Within DFT (PBE), As2SSbTe2 [P-3m1, trigonal] is found to have an atomic volume of 25 Å^3/atom. Ta2O5 (tantala) [Pmmn, orthorhombic] (uniaxially strained by -3% along [001]) was studied in GLLB-SC, where its CBM effective mass equals 0.52 m0. GaIn3Se2Te2 [P3m1, trigonal] (uniaxially strained by -0.5% along [1-100]) was studied in SevenNet-0+D3(BJ) (machine-learned potential), where its strain energy per atom equals 0.090 meV/atom and its σ_uniaxial (tensile > 0) equals -0.187 GPa. C2N3Ti3V2 [R3m, rhombohedral] was studied in DFT-LDA, where its a-axis length equals 2.938 angstrom, its lattice constant c equals 35.88 angstrom, its mass per unit volume equals 5.787 g/cm³, its average distance from each atom to its closest neighbor equals 2.062 angstrom, its shortest N–neighbor distance in the first coordination shell equals 2.055 angstrom and its maximum distance from N to its first-shell neighbors equals 2.116 angstrom. Ge2Pb2Se3Te3 [Cm, monoclinic] (uniaxially strained by +3% along [010]) was studied in DFT (PBE), where its electronic DOS in a window of about ±0.2 eV centered on the Fermi energy equals 0.486 states/eV per atom. Fe2CoNi [P2/m] (-2% uniaxial strain along [010]) was studied in DFT-LDA, where its electronic DOS in a window of about ±0.2 eV centered on the Fermi energy equals 0.963 states/eV per atom, its mean carrier speed at the Fermi energy equals 2.828 10⁵ m/s, its spin polarization P close to the Fermi level equals -67.54 % and its maximum spin magnetic moment on a single atom equals 2.689 Bohr magnetons. Within r2SCAN meta-GGA, In6NSb5 [P31m, trigonal] ((0001)-plane biaxial strain: -3.6%, cell clamped out of plane) is found to have an electronic DOS in a window of about ±0.4 eV centered on the Fermi energy of 0.072 states/eV per atom, a strain energy per atom of 34.61 meV/atom and an average in-plane normal stress (+ tensile, − compressive) of -5.306 GPa. Within GFN1-xTB (tight binding), WS2 (tungsten disulphide) [P63/mmc, hexagonal] (-1.2% (0001) biaxial strain) (remark: without LO-TO splitting) is found to have a highest phonon wavenumber at q = 0 (without LO–TO splitting) of 456 cm-1. Experimentally, WS2 (P63/mmc) has a highest zone-centre phonon of 438 cm⁻¹ (at 300 K, by infrared reflectance, on a pressed pellet). Within DFT (PBE), S4TaZr [P2/m, monoclinic] (remark: doubtful: it includes the strain energy of another functional's geometry) is found to have a formation energy from the elements of -1.3 eV atom⁻¹. CMn8N [Fm-3m, cubic] was studied in r2SCAN meta-GGA (remark: doubtful: the result may owe much to the strain of another method's geometry), where its electronic DOS in a window of about ±0.2 eV centered on the Fermi energy equals 0.586 states/eV per atom, its spin polarization P close to the Fermi level equals 10.32 % and its maximum spin magnetic moment on a single atom equals 3.678 Bohr magnetons. Within PBE+D3(BJ), Mo2ReS8Ti [P3m1, trigonal] (remark: doubtful) is found to have an electronic DOS in a window of about ±0.4 eV centered on the Fermi energy of 0.297 states/eV per atom and a spin polarization P close to the Fermi level of 18.42 %. Within HSE06 hybrid DFT, Ge2SSe [Pmc21, orthorhombic] is found to have a calculated energy band gap of 1.5 eV. Measurements on Ge2SSe (alloy, Pnma) find a band gap of 1.28 eV (optical absorption). MoReS8W2 [Imm2, orthorhombic] was studied in GFN1-xTB (tight binding) (remark: doubtful: it relaxed to a cell whose proportions differ from the given one's by over 8%), where its min. optical phonon freq. at Γ (imag. as negative) equals 20.37 cm-1. Within DFT (PBE), CaCrLu2O6 [R-3, rhombohedral] is found to have a magnetic moment of 0.2 μB/atom. Within PBE+D3(BJ), Mo3ReS5Se3 [Pm, monoclinic] (+0.75% (001) biaxial strain) is found to have a maximum distance from Se to its first-shell neighbors of 2.547 angstrom and a strain along the (001) plane normal of -0.349 %. Cd4Mg3SeTe6 [Cm, monoclinic] was studied in PET-MAD-S 1.6 (machine-learned potential), where its formation energy from the elements equals -0.8 eV atom⁻¹. Within PBE+D3(BJ), VSnTe4 [P2/m] is found to have an electronic DOS in a window of about ±0.2 eV centered on the Fermi energy of 0.714 states/eV per atom, a spin polarization P close to the Fermi level of 26.78 % and a maximum spin magnetic moment on a single atom of 1.007 Bohr magnetons. Within PBE+U, Cu2Fe4O17V6 [Cm, monoclinic] is found to have a formation energy from the elements of -1.9 eV atom⁻¹. HfZrO4 (HZO) [P21/m, monoclinic] (uniaxially strained by +1% along [100]) was studied in DFT (PBEsol), where its maximum distance from Hf to its first-shell neighbors equals 2.059 angstrom and its mean transverse strain ε_trans equals -0.108 %. CoMn2Pd [Pmmm, orthorhombic] was studied in DFT-LDA (remark: not the ground state), where its mass per unit volume equals 9.810 g/cm³, its average distance from each atom to its closest neighbor equals 2.468 angstrom, its lattice constant c equals 4.100 angstrom and its average distance from the Pd site to its 14 nearest neighbors equals 2.638 angstrom. Within PET-OMAD-S (machine-learned potential), Zn2SeTe [P3m1] (-1% biaxial strain in the (10-10) plane) is found to have a strain energy per atom of 1.548 meV/atom and an average in-plane normal stress (+ tensile, − compressive) of -1.000 GPa. Within DFT (PBE), double perovskite Ba2NbO6Sc [Fm-3m, cubic] is found to have a Debye temperature ΘD from the average sound velocity of 536.4 K. face-centered cubic palladium was studied in GFN1-xTB (tight binding), where its bulk modulus equals 150 GPa. As measured, Pd (Fm-3m) has a bulk modulus of 189 GPa (isothermal). WNbVSi6 [P2] (-1.6% uniaxial strain along [001]) was studied in DFT (PBE), where its a-axis length equals 4.663 angstrom, its lattice parameter b equals 6.509 angstrom, its lattice constant c equals 4.614 angstrom, its mass per unit volume equals 6.735 g/cm³, its average distance from each atom to its closest neighbor equals 2.519 angstrom and its shortest Nb–neighbor distance in the first coordination shell equals 2.584 angstrom.